Crystal, Space group, System, Theory, Remark, Result, experimental value
SrTiO2Se, Pmm2, at 2.5 GPa, DFT (LDA), -, lowest optical-branch frequency at the BZ center (negative for an imaginary mode) -124.8 1/cm, -
lead iron niobium oxide Pb2FeNbO6, Pmm2, treated as non-magnetic, DFT-PBEsol, -, energy difference E − E(FM start) 574.7 meV per Fe atom, -
gallium aluminum nitride Ga2AlN3, P3m1, "ε_[0001] = +2.4%, uniaxial", PBE0@PBE, -, theoretical band gap 4.06 eV, "Ga2AlN3 (alloy, P63mc): band gap = 4.09 eV (film, photoluminescence peak)"
CuFeOSe, P4/nmm, on the lattice of CuFeOS, SCAN, -, DOS near E_F (about ±0.2 eV) 0.453 states/eV per atom; electron spin polarization in an energy window around E_F -36.18 %; maximum site-projected spin moment 3.793 μ_B, -
barium chloride BaCl2, P-62m, -, DFT (LDA), -, volume per atom 27.0 Å3/atom, BaCl2 (Fm-3m): volume = 32.95 Å³/atom (diffraction)
Ag6TeSe5, P3m1, -, DFT-PBE, -, DOS near E_F (about ±0.4 eV) 0.364 states/eV per atom, -
hafnium germanide Hf2Ge, I4/mcm, -, DFT-PBEsol, -, DOS near E_F (about ±0.2 eV) 0.389 states/eV per atom, -
Hf2ZrCN2, Imm2, -, DFT (r2SCAN), -, DOS near E_F (about ±0.2 eV) 0.249 states/eV per atom, -
tin bismuth telluride SnBi2Te4, R-3m, -, DFT (LDA), -, volume per atom 32.5 Å3/atom, -
lanthanum tantalum niobium oxide La2TaNbO8, C2, biaxially strained by -0.75% in the (100) plane, DFT (r2SCAN), -, total energy per atom referenced to zero strain 1.067 meV atom⁻¹; half-trace of the in-plane stress tensor (compression negative) -1.419 GPa, -
HfZrVRe3 intermetallic, P63mc, biaxially strained by -1.5% in the (0001) plane, DFT-PBEsol, -, volume per atom 16.5 Å3/atom, -
CsKH6GeO6, R3, -, HSE06@PBE, -, theoretical min. direct gap 5.868 eV, -
Sc2GeSiO7, C2/m, "C2/m ordering, 0% unlike pairs", PBE0, doubtful: it includes the strain energy of another functional's geometry, relative energy E_rel (reference: Cm ordering) 3.059 meV atom⁻¹, -
manganese mercury telluride MnHgTe2, R3m, -, DFT (LDA), not the ground state, maximum site-projected spin moment 4.672 μ_B, -
pyrochlore Bi2Ru2O7, -, biaxially strained by -1.5% in the (110) plane, MACE-MPA-0+D3(BJ) (machine-learned potential), -, volume per atom 12.5 Å3/atom, -
MgZn4S5, R3m, +3% biaxial strain in the (0001) plane, PBE+D4, -, hole effective mass (harmonic mean over directions) 0.465 m₀, -